{"compound": "Hf2Se3S", "space_group": "P-3m1", "method": "PBE+D3(BJ)", "volume [Å3/atom]": 23.7}
{"compound": "tetragonal Li2CuVS4", "space_group": "P-42m, no. 111", "system": "titanium on the vanadium site (Ti(V)), substitution level 1/4", "method": "PBEsol", "unit-cell parameter a [angstrom]": 5.897, "cell parameter along the c axis [angstrom]": 5.337, "average distance from the dopant site to its 4 nearest neighbors [angstrom]": 2.249, "volume change per atom [%]": 0.969}
{"compound": "hexagonal Ti2TaAlC2", "space_group": "P6_3mc, no. 186", "system": "niobium on the tantalum site (Nb(Ta)), doped with 25% niobium", "method": "r2SCAN", "average DOS within approximately ±0.4 eV of the Fermi level [states/eV per atom]": 0.315}
{"compound": "indium(III) nitride", "system": "carbon on the nitrogen site (C(N)), doped with 5.56% carbon", "method": "PBE", "unit-cell parameter a [angstrom]": 3.583, "cell parameter along the c axis [angstrom]": 5.817, "average distance from the dopant site to its 4 nearest neighbors [angstrom]": 2.190, "volume change per atom [%]": 0.474}
{"compound": "phenacite-type germanium(IV) nitride", "system": "aluminum on the germanium site (Al(Ge)), doped with 8.33% aluminum", "method": "PBEsol", "remark": "doubtful", "total magnetic moment per cell [μ_B]": 0.278, "highest spin moment of any atom [μ_B]": 0.149}
{"compound": "cubic BaMg2Tl(110) slab", "space_group": "Fm-3m, no. 225", "system": "t_film = 5.4 Å", "method": "PET-OMat-S (machine-learned potential)", "E_surf [J/m²]": 0.28}
{"compound": "HgZnSe2", "space_group": "P3m1", "system": "(11-20) surface, 8.3 Å film", "method": "PBE", "ionisation energy [eV]": 5.67}
{"compound": "hexagonal Ge3Sn3N8", "space_group": "P-6, no. 174", "method": "PBE", "computed energy band gap [eV]": 0.56}
{"compound": "monoclinic HfZrSe2Te2", "space_group": "Pm, no. 6", "system": "sheet, 1L", "method": "rev-vdW-DF2", "workfunction [eV]": 4.93}
{"compound": "monoclinic W4Se5S3", "space_group": "Cm, no. 8", "system": "bismuth on the selenium site (Bi(Se)) (site 3 of 5), substitution level 1/10", "method": "HSE06", "computed maximum gap around the Fermi energy [eV]": 0.969, "computed occupied-unoccupied gap [eV]": 0.000}
{"compound": "triclinic Sc2BiSbSe4Te2", "space_group": "P1, no. 1", "system": "phosphorus on the tellurium site (P(Te)) (next to 2 Bi and 1 Sb), substitution level 1/6", "method": "r2SCAN", "computed maximum gap around the Fermi energy [eV]": 0.441, "computed occupied-unoccupied gap [eV]": 0.000}
{"compound": "tetragonal SrCa2PbO", "space_group": "P4/mmm, no. 123", "method": "PBEsol", "remark": "doubtful", "Voigt–Reuss–Hill shear modulus [GPa]": 43.62, "polycrystalline Young's modulus (Hill) [GPa]": 102.7, "VRH Poisson's ratio": 0.177, "polycrystalline longitudinal elastic wave velocity vl [km s⁻¹]": 4.519, "speed of sound (shear waves, polycrystal) [km s⁻¹]": 2.830, "Debye temperature ΘD from the average sound velocity [K]": 322.4}
{"compound": "Hf3ZrO8", "space_group": "I-42m", "system": "neutral O vacancy (next to 2 Hf), 24-atom cell, from the pure elements", "method": "PBE", "remark": "doubtful: it includes the strain energy of another functional's geometry", "E_form [eV]": 5.95}
{"compound": "AlBN2", "system": "(11-20) film, ~7 Å thick", "method": "rev-vdW-DF2", "computed energy band gap [eV]": 2.42}
{"compound": "orthorhombic PbSiGe2(010) slab", "space_group": "Pmn2_1, no. 31", "system": "t_film = 8.5 Å", "method": "PBE", "E_surf [J/m²]": 0.54}
{"compound": "hexagonal barium sulphide(11-20) slab", "space_group": "P6_3/mmc, no. 194", "system": "t_film = 4.4 Å", "method": "r2SCAN", "average nearest-neighbor distance ⟨dNN⟩ [angstrom]": 2.986, "z_max − z_min of the slab's atomic positions [angstrom]": 2.015, "separation of the closest pair of atoms [angstrom]": 2.986}
{"compound": "Si4C3Ge", "space_group": "Amm2", "system": "neutral Si vacancy (next to 3 C), 32-atom cell, from the pure elements", "method": "PET-OMat-S (machine-learned potential)", "E_form [eV]": -0.39}
{"compound": "cubic SrCaHfGeO6", "space_group": "F-43m, no. 216", "method": "PBEsol", "remark": "doubtful: the cell and its end members may not have kept one structure", "mixing energy relative to Sr2HfGeO6 and Ca2HfGeO6 in the Fm-3m structure [meV per atom]": 1.985}
{"compound": "hexagonal KMo2AgC2", "space_group": "P-6m2, no. 187", "method": "PBE", "unit-cell parameter a [angstrom]": 3.159, "cell parameter along the c axis [angstrom]": 10.99}
{"compound": "C", "space_group": "Fd-3m", "lab value": "volume = 5.67 Å³/atom (293 K, diffraction)", "method": "PBE", "volume [Å3/atom]": 5.7}
{"compound": "cubic Ag3SbO4", "space_group": "P-43n, no. 218", "method": "r2SCAN", "average DOS within approximately ±0.4 eV of the Fermi level [states/eV per atom]": 0.387}
{"compound": "MgS2", "space_group": "R-3m", "system": "(11-20) surface, 9.8 Å film", "method": "HSE06", "computed energy band gap [eV]": 2.17}
{"compound": "trigonal MgZnO2(11-20) slab", "space_group": "P3m1, no. 156", "system": "t_film = 6.6 Å", "lab value": "MgZnO2 (alloy, P63mc): band gap = 4.5 eV (film)", "method": "PBE", "computed energy band gap [eV]": 2.23}
{"compound": "rhombohedral LaAuO2(11-20) slab", "space_group": "R-3m, no. 166", "system": "t_film = 5.8 Å", "method": "HSE03", "computed energy band gap [eV]": 2.86}
{"compound": "AuCuSb2", "system": "(10-10) film, about 11 Å thick, with Ag for the outermost Sb", "method": "LDA", "remark": "doubtful", "average DOS within approximately ±0.2 eV of the Fermi level [states/eV per atom]": 0.343}
{"compound": "orthorhombic In2GaAsSb2", "space_group": "Imm2, no. 44", "method": "PBE", "volume [Å3/atom]": 31.9}
{"compound": "orthorhombic Ni2AlAs", "space_group": "Pmn2_1, no. 31", "system": "zinc on the aluminum site (Zn(Al)), -0.8% biaxial strain in the (001) plane (indexed on the ordered cell), 12.5% Zn doping", "method": "PBE", "unit-cell parameter a [angstrom]": 3.483, "unit cell dimension b [angstrom]": 5.350, "cell parameter along the c axis [angstrom]": 5.798, "average distance from the dopant site to its 8 nearest neighbors [angstrom]": 2.570, "volume change per atom [%]": 0.224}
{"compound": "trigonal SnGe3Si8", "space_group": "P3m1, no. 156", "system": "phosphorus on the silicon site (P(Si)) (site 4 of 8), substitution level 1/24", "method": "PBE", "substitution energy E_sub [eV]": 0.42}
{"compound": "Pb5Ge3Se8", "system": "sheet", "method": "vdW-DF-cx", "remark": "doubtful", "electron affinity [eV]": 2.99}
{"compound": "AlGaSe2", "system": "sheet", "method": "LDA", "remark": "doubtful: it includes the strain energy of another functional's geometry", "mixing enthalpy ΔH_mix with respect to GaSe and AlSe in the same 2D structure [meV per atom]": -14.71}
{"compound": "orthorhombic GaAlNP", "space_group": "Pmm2, no. 25", "system": "cadmium on the gallium site (Cd(Ga)), substitution level 1/8", "method": "r²SCAN+D3(BJ)-ATM", "average DOS within approximately ±0.4 eV of the Fermi level [states/eV per atom]": 0.106}
{"compound": "monoclinic SnSi3", "space_group": "P2_1/m, no. 11", "system": "bismuth on the tin site (Bi(Sn)), substitution level 1/8", "method": "r2SCAN", "unit-cell parameter a [angstrom]": 6.656, "unit cell dimension b [angstrom]": 3.969, "cell parameter along the c axis [angstrom]": 7.083, "average distance from the dopant site to its 4 nearest neighbors [angstrom]": 2.729, "volume change per atom [%]": 0.706}